{"formula": "MnNi5Zn4", "sg": "P4/mmm, No. 123", "xc": "r2SCAN+SOC", "spin magnetisation [T]": 0.55}
{"formula": "Mn3Sn", "sg": "Fm-3m, No. 225", "xc": "r2SCAN+SOC", "spin magnetisation [T]": 0.60}
{"formula": "spinel ZnCr2Se4", "xc": "r2SCAN+SOC", "spin magnetisation [T]": 0.48, "experiment": "saturation moment per atom = 0.8571 μB (spinel, 2 K, magnetisation)"}
{"formula": "Pd", "sg": "Fm-3m", "xc": "r2SCAN+SOC", "spin magnetisation [T]": 0.37}
{"formula": "FeCu2Zn", "sg": "P4mm, No. 99", "xc": "r2SCAN+SOC", "spin magnetisation [T]": 0.65}
{"formula": "KNaGdTaO5", "sg": "P4/nmm, No. 129", "xc": "r2SCAN+SOC", "spin magnetisation [T]": 0.62}
{"formula": "LaFe2Si", "sg": "R3m, No. 160", "xc": "r2SCAN+SOC", "spin magnetisation [T]": 0.57}
{"formula": "MnNi4In", "sg": "F-43m, No. 216", "xc": "r2SCAN+SOC", "spin magnetisation [T]": 0.90}
{"formula": "KMoF6", "sg": "Immm, No. 71", "xc": "r2SCAN+SOC", "spin magnetisation [T]": 0.06}
{"formula": "MnCoPdAl", "sg": "F-43m", "xc": "r2SCAN+SOC", "spin magnetisation [T]": 1.11}
{"formula": "Mn4CrS8", "sg": "R-3m, No. 166", "xc": "r2SCAN+SOC", "spin magnetisation [T]": 0.88}
{"formula": "ZrVFe", "sg": "Amm2, No. 38", "xc": "r2SCAN+SOC", "spin magnetisation [T]": 0.18}
{"formula": "ZrFe4Rh", "sg": "F-43m, No. 216", "xc": "r2SCAN+SOC", "spin magnetisation [T]": 1.48}
{"formula": "SrFe4Al8", "sg": "I4/mmm", "xc": "r2SCAN+SOC", "spin magnetisation [T]": 0.49}
{"formula": "FeNi9Sn2", "sg": "P4/mmm", "xc": "r2SCAN+SOC", "spin magnetisation [T]": 0.49}
{"formula": "CrAsTe", "sg": "P213, No. 198", "xc": "r2SCAN+SOC", "spin magnetisation [T]": 0.54}